r2SCAN+D3(BJ) gives C6H12N2O4 [P-1] a ΔE_f of -0.53 eV per atom.
r2SCAN predicts that Ge2NiRuSc [I-4m2] (remark: doubtful: it includes the strain energy of another functional's geometry) has a ΔE_f of -0.58 eV per atom.
HSE06 predicts that SnSeO [P31] has a theoretical energy gap of 2.07 eV.
r2SCAN predicts that Ag2Au3BaMg [C2] has a ΔE_f of -0.45 eV per atom.
DSH gives cotunnite (PbCl2) [Pnma] (+2.25% shear strain between [010] and [100]) a theoretical energy gap of 5.53 eV. In the lab, PbCl2 (Pnma) shows a band gap of 4.86 eV (probably a direct gap, at an unstated temperature, from optical spectra, on microcrystals embedded in NaCl).
r2SCAN predicts that BrCl14P3 [I4/m] has a cell volume per atom of 26.4 Å3/atom.
r2SCAN+rVV10 gives FeTe4Ti2 [C2/m] a DOS near E_F (about ±0.2 eV) of 0.764 states/eV per atom.
r2SCAN+D3(BJ)-ATM predicts that 4H-CGe has an orientationally averaged effective hole mass (harmonic average) of 0.440 m0.
PBEsol gives Rb2CuAuI6 [I4/mmm] an electron effective mass of 0.26 m0.
PBE predicts that Cr4Ge4Sm3 [Immm] has a ΔE_f of -0.27 eV per atom.
PET-MAD-S 1.6 (machine-learned potential) gives Nb10Pb7 [P-31m] a minimum optical phonon frequency ω_min at the Γ point (imaginary modes negative) of 34.54 cm⁻¹.
MACE-MPA-0 (machine-learned potential) predicts that MgRh2Sn2Y [P-3m1] has a G_Hill of 37.42 GPa, a Hill-averaged Young's modulus of 98.94 GPa, an elastic constant C11 of 149.8 GPa, an elastic constant C12 of 70.53 GPa, an elastic constant C13 of 66.76 GPa and an elastic constant C33 of 129.7 GPa.
evGW0@PBEsol gives CaCs2S4Zn2 [C2/m] a theoretical energy gap of 4.04 eV.
r2SCAN gives MgSb4O8 [P-1] (on the lattice of MgBi4O8) an electron effective mass of 0.96 m0.
MACE-MPA-0 (machine-learned potential) predicts that Rh3Zn2 [R-3m] has a minimum optical phonon frequency ω_min at the Γ point (imaginary modes negative) of 58.74 cm⁻¹.
HSE06+D3 gives HfS3 [P21/m] an electron effective mass of 0.59 m0.